Calculated properties

DFT (r2SCAN) run on ThCl4 (I41/amd), (110) surface, 17.9 Å film finished: surface energy = 0.29 J/m2
SevenNet-0 (machine-learned potential) run on ordered Sn₀.₅Si₀.₅O₂(110) (C222₁), d_slab = 5.1 Å finished: surface energy = 0.37 J/m2
revTPSS run on Al1 C1 In1 Te1(112̄0) (R3m), d_slab = 7.7 Å (remark: doubtful: it includes the strain energy of another functional's geometry) finished: surface energy = 0.69 J/m2
DFT (PBE) run on β-HgS(110) (F4̄3m), d_slab = 6.2 Å finished: surface energy = 0.21 J/m2
r2SCAN+rVV10 run on W2Ga5 (P4/mbm), (100) surface, 4.5 Å film finished: work function = 4.52 eV
DFT-LDA run on rocksalt ZrN finished: formation energy = -2.19 eV/atom; vs measured: formation enthalpy = -365.3 kJ/mol (298 K, NIST-JANAF thermochemical tables)
hybrid DFT (HSE06) run on ordered Hg₀.₅Zn₀.₅Se₀.₅Te₀.₅(112̄0) (R3m), d_slab = 6.6 Å finished: theoretical smallest direct gap = 1.862 eV
DFT (PBE) run on Cl3 Mg2 P1 Sn1 (P4/mmm), Sb atom occupying a Sn lattice site (SbSn), 1 out of 4 finished: lattice constant a = 5.456 Å, lattice constant c = 5.550 Å, mean distance from the doped site to its 6 nearest neighbours = 2.749 Å, change in volume per atom = -0.507 %
DFT (PBEsol) run on Re2 W1 (P3̄m1), neutral vacant W site (VW), supercell size: 24 atoms finished: density of states within about 0.4 eV of the Fermi level = 0.883 states/eV per atom
DFT (PBE) run on Pt8 Ti1(001) (I4/mmm), d_slab = 5.9 Å finished: work function = 5.30 eV
DFT (PBE) run on Mn1 V3(010) (Cmmm), d_slab = 6.4 Å (remark: doubtful) finished: surface energy = 2.70 J/m2
DFT (PBEsol) run on ordered YScAl₀.₅In₀.₅N₃ (P2/m) finished: bulk modulus = 190 GPa